When BN₂S₂OF₇ (space group P2₁/m) is calculated with r2SCAN+D4, the net magnetic moment is 0.0 μB per atom.
We ran HSE06+D3 on 2H-SnS2 (space group P-3m1) and found that its net magnetic moment is 0.0 μB per atom.
We ran r2SCAN+rVV10 on IrSCl (space group P2₁/m) and found that its formation energy is -0.6 eV per atom.
When Ca₃MgSn₂ (space group I4̄2d) is calculated with hybrid DFT (HSE06), the computed band gap is 1.1 eV.
When BaSi₂ (space group P6₃/mmc) is calculated with DFT (r2SCAN), the volume is 25 Å³ per atom. Experiment gives BaSi2 (P-3m1) a volume of 25.20 Å³/atom (diffraction).
When ScRh₃B₂ (space group P6/mmm) is calculated with DFT (r2SCAN), the density is 8.28 g/cm³, the cohesive energy is 6.17 eV/atom and the states at Fermi level is 0.374 per eV per atom.
We ran DFT-PBEsol on Y₃Co₂C₂ (space group I4̄m2) and found that its volume is 18 Å³ per atom.
When TaO₂Cl₂ (space group P1̄) is calculated with evGW0, the computed band gap is 4.1 eV.
When Sr₂CuMnO₅ (space group P4₂/mmc) is calculated with DFT (r2SCAN), the largest atomic moment is 2.58 μB, the magnetisation is 0.00 T, the size of the spin polarisation at Fermi level is 0.0 % and the lead of parallel spins over the best other order is -36.6 meV per magnetic atom.
We ran DFT (r2SCAN) on LaNiIn₄ (space group Cmcm) and found that its formation energy is -0.5 eV per atom.
We ran G0W0@r2SCAN on Li₂Si₂O₅ (space group Ccc2) and found that its least direct gap by G0W0 from r2SCAN is 9.09 eV and its excess of the least direct gap over the band gap by G0W0 from r2SCAN is 0.12 eV.
We ran r2SCAN+rVV10 on VW4S8Cl2 (space group P-3m1) and found that its net magnetic moment is 0.0 μB per atom.
We ran hybrid DFT (HSE06) on InAl2P3 (space group P61) and found that its net magnetic moment is 0.0 μB per atom.
We ran DFT (r2SCAN) on Mg₂Ni₃FeO₈ (space group R3m) (remark: the magnetic order is undecided) and found that its net magnetic moment is 0.1 μB per atom.
We ran DFT (r2SCAN) on TlNbO₃ (space group C2/m) and found that its formation energy is -2.3 eV per atom.
When Ni2PdF6 (space group P42/mnm) is calculated with r2SCAN+U, the volume is 12 Å³ per atom.
We ran r2SCAN+rVV10 on Tl2PdF4 (space group P4/mmm) and found that its volume is 20 Å³ per atom.
When PbEuTi₂O₆ (space group Cmmm) is calculated with DFT (r2SCAN), the volume is 12 Å³ per atom.
We ran r2SCAN+U with independent particles and HSE06's gap, at 589 nm on NaMgFeF6 (space group P-31c) (gap: HSE06, wavelength: 589, thickness: 500) and found that its refractive index at 589 nm is 1.48 and its birefringence at 589 nm is 0.012.
When Li₂CoGe (space group F4̄3m) (spin-paired calculation) is calculated with DFT (r2SCAN), the volume is 12 Å³ per atom.
When PbSb₂O₆ (space group P3̄1m) is calculated with DFT (r2SCAN), the computed least direct gap is 3.00 eV.
We ran DFT-PBE on orthorhombic LuGaO₃ and found that its net magnetic moment is 0.0 μB per atom.
We ran r2SCAN+U on Cs3Co4O8 (space group P-4) and found that its volume is 19 Å³ per atom.
When Sr₂TaSbO₆ (space group I4/m) is calculated with DFT (r2SCAN), the density is 6.64 g/cm³, the energy above competing phases is 172 meV/atom and the cohesive energy is 5.81 eV/atom.